Computed values

CoCuNi2 [C2/m, monoclinic], +2% biaxial strain in (001), no Poisson relaxation by DFT-PBE => magnetic moment 0.70 Bohr magnetons per atom
B4CoFe3 [Imm2, orthorhombic], uniaxially strained by +1% along [100] by SCAN => magnetic moment 0.60 Bohr magnetons per atom
CdI2-type Br2Fe, at the lattice parameters of CoBr2 by DFT (LDA) => magnetic moment 1.33 Bohr magnetons per atom; vs measured: unstrained Br2Fe (P-3m1): saturation moment per atom = 1.416 μB (in a saturating field, 4.2 K, magnetization above the metamagnetic transition at 3.15 T)
Nb3VSe8 [P3m1] by PBE+D3(BJ) => magnetic moment 0.09 Bohr magnetons per atom
Fe2InO4 [R-3m] by vdW-DF-C09 => magnetic moment 1.28 Bohr magnetons per atom
Fe3Mn2O8 [Cmce, orthorhombic] by PBE+U => magnetic moment 0.61 Bohr magnetons per atom
D03 Fe3Ge by RPBE => magnetic moment 1.50 Bohr magnetons per atom; vs measured: saturation moment per atom = 1.323 μB (saturation magnetisation)
ordered Na0.75Li0.25NiF3 [Pm, monoclinic] by DFT-r2SCAN => magnetic moment 0.00 Bohr magnetons per atom
ilmenite-type MnO3Ti, -4.5% biaxial strain in (0001), no Poisson relaxation by DFT-HSE06 => magnetic moment 0.00 Bohr magnetons per atom
Te8VZr [P422, tetragonal] by DFT-PBEsol => magnetic moment 0.07 Bohr magnetons per atom
NiPS3 [C2/m, monoclinic], +1% biaxial strain in (001), no Poisson relaxation by DFT-HSE06 => magnetic moment 0.00 Bohr magnetons per atom
Co2Hf [Fd-3m, cubic], ε_biax = -1% in the (001) plane by AM05 => magnetic moment 0.15 Bohr magnetons per atom
L12 Ni3Pt by PW91 => magnetic moment 0.55 Bohr magnetons per atom; vs measured: saturation moment per atom = 0.415 μB (Cu3Au type, 0 K, ordered state)
BaF12Fe4Na2 [Cm, monoclinic] by DFT-r2SCAN => magnetic moment 0.00 Bohr magnetons per atom
PrBiTe2Cl2 [P4mm], +1% uniaxial strain along [110], other dimensions held by PBE+D3(BJ) => magnetic moment 0.33 Bohr magnetons per atom
Ag2CoCu5 [P3m1, trigonal], uniaxially strained by -1.5% along [1-100] by WC => magnetic moment 0.20 Bohr magnetons per atom